Calculated properties

| formula | symmetry | system | theory | remark | result | measured |
|---|---|---|---|---|---|---|
| aluminium nitride (AlN) | - | free-standing 2D crystal | DFT (PBE) | - | calculated band-gap energy 2.90 eV | - |
| GeSi5C6 | #156 | - | HSE06@PBE | - | calculated smallest direct gap 4.123 eV | - |
| Co3IrSi4 | #146 | - | PET-OMat-S (machine-learned potential) | without LO-TO splitting | maximum zone-center phonon frequency (no LO-TO splitting) 430 cm-1 | - |
| Zr4Al2CN | #164 | - | PET-OMat-S (machine-learned potential) | without LO-TO splitting | maximum zone-center phonon frequency (no LO-TO splitting) 575 cm-1 | - |
| Fe2CoPt | Amm2 | - | DFT (LDA) | - | total magnetic moment per atom 1.81 Bohr magnetons per atom | - |
| H2CoO2 | #164 | biaxial ε∥ = -1%, (0001) plane | r²SCAN+rVV10 | - | total magnetic moment per atom 0.60 Bohr magnetons per atom | - |
| FeCo2Pd | #123 | - | DFT (LDA) | doubtful: it includes the strain energy of another functional's geometry | E_form 0.07 eV atom⁻¹ | - |
| CdAl2CGe | #156 | constrained to the MgAl2CGe lattice | DFT (PBE) | - | mean nearest-neighbour (NN) spacing 2.265 Å; avg. NN distance at the Cd site (9 neighbors) 2.800 Å | - |
| MoSnO4 | #65 | +2.4% shear, axes [010] and [100] | DFT (PBEsol) | - | electronic DOS in a window of about ±0.4 eV centered on the Fermi energy 0.438 states/eV per atom; largest on-site spin moment 1.333 Bohr magnetons | - |
| Pd2TeSe3 | #4 | biaxial ε∥ = +2.4%, (010) plane | MACE-MPA-0 (machine-learned potential) | - | average volume per atom 22.2 Å^3/atom | - |
| Mn2Ir3Au3 | #115 | - | MACE-MPA-0 (machine-learned potential) | - | average volume per atom 15.6 Å^3/atom | - |
| barium monosulfide (BaS) | #194 | +1.6% axial strain in the [1-100] direction | PBE+D3 | without LO-TO splitting | maximum zone-center phonon frequency (no LO-TO splitting) 229 cm-1 | unstrained BaS (Fm-3m): highest zone-centre phonon 150 cm⁻¹ (infrared reflection TO mode) |
| CdZnTe2 | #156 | 3 GPa | DFT (PBE) | without LO-TO splitting | maximum zone-center phonon frequency (no LO-TO splitting) 199 cm-1 | - |
| delafossite copper indium oxide | #166 | biaxial ε∥ = +1%, (10-10) plane | DFT (r2SCAN) | - | conduction-band effective mass 0.48 m0 | - |
| rock-salt columbium carbide | - | - | DFT (r2SCAN) | - | electronic DOS in a window of about ±0.2 eV centered on the Fermi energy 0.363 states/eV per atom; average Fermi velocity 8.252 10⁵ m/s; shear modulus (VRH average) 203.3 GPa; Young's modulus (Voigt–Reuss–Hill average) 500.8 GPa; stiffness matrix element C11 661.5 GPa; stiffness matrix element C12 135.8 GPa | shear modulus 167 GPa (average shear modulus), Young's modulus 580 GPa, C11 620 GPa (rock salt, single crystal), C12 200 GPa (rock salt, single crystal) |
| elemental silicon (Si) | - | free-standing 2D crystal | PET-OMAD-S (machine-learned potential) | - | lowest zone-center optical phonon frequency (negative if imaginary) -46.27 cm-1 | - |
| Re2S3Se | #156 | - | PBE+rVV10L | - | calculated band-gap energy 0.00 eV | - |
| TaSiC2 | #156 | biaxial ε∥ = +1.5%, (0001) plane | DFT (PBE) | - | out-of-plane strain normal to (0001) -0.888 % | - |
| Cd2Zn2S3Se | #156 | - | DFT (r2SCAN) | - | stiffness matrix element C13 43.08 GPa; stiffness matrix element C33 123.2 GPa; stiffness matrix element C44 18.90 GPa; Poisson's ratio νH in the Hill approximation 0.341; speed of sound (longitudinal, polycrystalline) 4.427 km s⁻¹; polycrystalline transverse sound velocity 2.175 km s⁻¹ | - |
| Ga2S2Se | #164 | 4 GPa | PBE+D3(BJ) | doubtful | mean nearest-neighbour (NN) spacing 2.308 Å; minimum first-shell distance around Se 2.292 Å; largest Se–ligand distance in the first coordination shell 2.292 Å | - |
| LaAu2Si2 | #139 | constrained to the LaCu2Si2 lattice | PET-MAD-S 1.6 (machine-learned potential) | without LO-TO splitting | maximum zone-center phonon frequency (no LO-TO splitting) 553 cm-1 | - |
| Zr5C2N3 | R-3m | -1.5% biaxial strain in the (0001) plane | DFT (r2SCAN) | - | out-of-plane strain normal to (0001) 0.922 % | - |
| titanium disulphide (TiS2) | #164 | constrained to the ZrS2 lattice | HSE03 | - | calculated band-gap energy 0.76 eV | unstrained TiS2 (C6 (CdI2 type), P-3m1): optical gap 0.7 eV (298 K, near-stoichiometric, slightly Ti-rich) |
| SrCuPt | #74 | - | SevenNet-0 (machine-learned potential) | - | average volume per atom 19.5 Å^3/atom | - |